Calculations on an atomically thin sheet of ScBCO with HSE06 yield a theoretical band gap of 1.20 eV.
Measurements on KTa0.5Nb0.5O3 (alloy) find a band gap of 3.6 eV. With GW (G0W0 from PBE), we obtain for K2TaNbO6 (Fm-3m) a theoretical band gap of 2.74 eV.
With GGA-PBEsol, we obtain for Ga₂In₅PAs₆ (R3m) (+0.75% biaxial strain parallel to (0001)) a theoretical band gap of 0.00 eV.
With PBE+D3(BJ), we obtain for ScSb₃Se₄Te₂ (R3m) (+1% biaxial strain parallel to (0001)) a theoretical band gap of 0.46 eV.
Calculations on ordered BeSe₀.₇₅S₀.₂₅ (P-43m) with HSE06@PBE yield a theoretical band gap of 3.45 eV.
Calculations on GaAl2P3 (P3m1) with PBEsol0 yield a theoretical band gap of 2.91 eV.
Calculations on AlIn₂As₃ (P3m1) with GW (G0W0 from PBE) yield a theoretical band gap of 0.66 eV.
With rev-vdW-DF2, we obtain for Nb₄S₆SeTe (P3m1) (at the lattice parameters of Mo₄S₆SeTe) a theoretical band gap of 0.00 eV.
Calculations on CsKClI (P4/mmm) (0.5 GPa) with HSE06@PBE yield a theoretical band gap of 4.98 eV.
With HSE06@PBE, we obtain for ordered Al₁.₅Ga₀.₅S₃ (R3) (under uniaxial strain of +2.25% in the [0001] direction, other dimensions fixed) a theoretical band gap of 2.60 eV.
With PBE+D3(BJ), we obtain for MoWNb₂Se₈ (Pmm2) a theoretical band gap of 0.00 eV.
Experimentally, HfO2 (phase not stated) has a band gap of 5.68 eV (approximate value). With r²SCANh, we obtain for t-hafnium(IV) oxide a theoretical band gap of 6.11 eV.
In the lab, NbOI2 (C2) shows an optical gap of 1.74 eV (nanostructure, 100 nm, optical absorption). Calculations on NbOI₂ (niobium oxydiiodide) (C2) (under uniaxial strain of -3% in the [001] direction, other dimensions fixed) with PBE0@PBE yield a theoretical band gap of 2.28 eV.
With GGA-PBE, we obtain for Tl-1201 (TlCuBa₂O₅) (+2% biaxial strain parallel to (001)) a theoretical band gap of 0.00 eV.
With HSEsol, we obtain for LuPb2TaO6 (R3) (on the lattice of LaPb2TaO6) a theoretical band gap of 3.22 eV.
Calculations on Fe₂Ni₂Co (I4/mmm) with GGA-PBE yield a theoretical band gap of 0.00 eV.
Calculations on BiAuNF (P3m1) with GW (G0W0 from PBE) yield a theoretical band gap of 0.98 eV.
With SCAN, we obtain for AlGaAsSb (R3m) (under uniaxial strain of +2% in the [0001] direction, other dimensions fixed) a theoretical band gap of 0.56 eV.
With LDA, we obtain for Pd₂Ir₂GeSi₃ (Pm) a theoretical band gap of 0.00 eV.
Calculations on WSnO₅ (Pmc2₁) (-1.6% biaxial strain parallel to (100)) with GGA-PBE yield a theoretical band gap of 1.57 eV.
With HSE06@PBE, we obtain for Ga₅P₂As₂Sb (Cm) (+2% biaxial strain parallel to (001)) a theoretical band gap of 1.17 eV.
With WC, we obtain for Sc₂CO (R-3m) (+1.6% biaxial strain parallel to (0001)) a theoretical band gap of 0.00 eV.
With PBE0@PBE, we obtain for HgBa₂B₂O₆ (R-3m) (2.5 GPa) a theoretical band gap of 4.04 eV.
In experiments on KCl (Fm-3m), the band gap is 8.5 eV (NaCl type). Calculations on rock-salt muriate of potash (Fm-3m) with PBE+D3 yield a theoretical band gap of 5.27 eV.
Calculations on AlNaCs₂F₆ (Fm-3m) with r²SCAN yield a theoretical band gap of 8.05 eV.
Calculations on ordered AlP₀.₅As₀.₅ (P-4m2) (under +1.8% shear between [100] and [001]) with LDA yield a theoretical band gap of 1.18 eV.
Calculations on ordered Sn₀.₂₅Si₀.₂₅Ge₀.₅ (P3m1) with B3PW91 (remark: doubtful: the step to a band edge, which was taken from another method's bands, may not hold here) yield a theoretical band gap of 0.00 eV.
Experimentally, GeO2 (P3221) has a band gap of 6.6 eV (hexagonal, quartz type). With GGA-PBE, we obtain for alpha-quartz germanium(IV) oxide a theoretical band gap of 3.24 eV.
Calculations on Mg₃PAs (Cmme) (-2.4% strain applied along the [001] axis) with revPBE yield a theoretical band gap of 0.64 eV.
When GeS2 (amorphous, glass) is measured, the optical gap is 3.2 eV (approximate). Calculations on GeS₂ (germanium disulphide) (Ibam) with HSE06+D3(BJ) yield a theoretical band gap of 3.07 eV.
Calculations on AlGaIn₆P₈ (Pm) with PBE0@PBE yield a theoretical band gap of 2.21 eV.
Calculations on InGa₅N₆ (P3m1) (-1% biaxial strain parallel to (0001)) with HSE06@PBE yield a theoretical band gap of 1.92 eV.